DFT results

monoclinic Mg2Zn2S3Te (Cm), (010) facet, film thickness 4.0 Å by rev-vdW-DF2 (remark: doubtful: it includes the strain energy of another functional's geometry) -> surface energy σ 0.42 J/m^2
orthorhombic Cu2SiSe3 (Cmc21), (100) facet, film thickness 5.7 Å by DFT (LDA) -> valence band maximum below the vacuum level 5.11 eV
hexagonal Y3Sc2Sb3 (P63/mcm) by DFT-PBEsol -> average DOS within approximately ±0.4 eV of the Fermi level 0.819 states/eV per atom, G_H 45.63 GPa, E_VRH 114.1 GPa, stiffness matrix element C11 147.9 GPa, stiffness matrix element C12 64.67 GPa, stiffness matrix element C13 28.42 GPa
orthorhombic Sr5Au2Ga (Fmmm), neutral Ga-site vacancy, supercell size: 32 atoms by DFT (r2SCAN) -> average DOS within approximately ±0.4 eV of the Fermi level 0.754 states/eV per atom
WPt9Cu2 (P4/mmm), neutral Pt vacancy (site 1 of 4), 48-atom cell, from the pure elements by DFT-PBEsol -> formation enthalpy 1.49 eV
orthorhombic barium orthosilicate (Pnma) by DFT-PBEsol -> volume per atom 15.8 Å³/atom; vs lab value: volume = 15.84 Å³/atom (diffraction)
SnBiSbTe4, neutral Sn-site vacancy (site 2 of 2) in a sheet, supercell size: 28 atoms by DFT-PBEsol -> work function φ 5.05 eV
hexagonal Ti6CuGa2 (P-62m) by r2SCAN+SOC -> ΔH_f -0.30 eV per atom
tetragonal LiLa2AuO2Se2 (P-4m2), neutral Se on the Au site, supercell size: 32 atoms by HLE16 -> net μ_spin per cell 1 Bohr magnetons, highest spin moment of any atom 0.295 Bohr magnetons
MnCo2Si (P4/mmm), neutral Co vacancy, 32-atom cell, from the pure elements by DFT (r2SCAN) -> formation enthalpy 1.86 eV
tetragonal NaPoSe2 (I41/amd) by r2SCAN+D3(BJ) -> average DOS within approximately ±0.4 eV of the Fermi level 0.188 states/eV per atom
Ge3N4 (germanium nitride), (0001)-oriented film, ca. 8 Å thick, outermost nitrogen exchanged for arsenic by DFT-PBEsol -> average nearest-neighbor distance 1.847 Å, vertical distance between the top and bottom atoms 8.946 Å, nearest-neighbour distance from a substitution site to the rest of the slab 2.461 Å
HgZn2SSe2 (I-4m2), (100) surface, 6.0 Å film by DFT-PBEsol -> electron affinity (EA) 4.21 eV
cubic Mg2C (dimagnesium carbide) (Fm-3m), (110) facet, film thickness 15.3 Å by hybrid DFT (HSE06) -> electron affinity (EA) 3.00 eV
monoclinic In4Ga4P3As5 (Pm), Bi incorporated on the As sublattice (site 3 of 5), site fraction 1/10 by DFT (r2SCAN) -> substitution energy E_sub 1.31 eV
La8Ir3Te4Se (R-3m), neutral La vacancy (next to 3 Ir and 3 Te), 32-atom cell, from the pure elements by DFT (r2SCAN) -> formation enthalpy 4.25 eV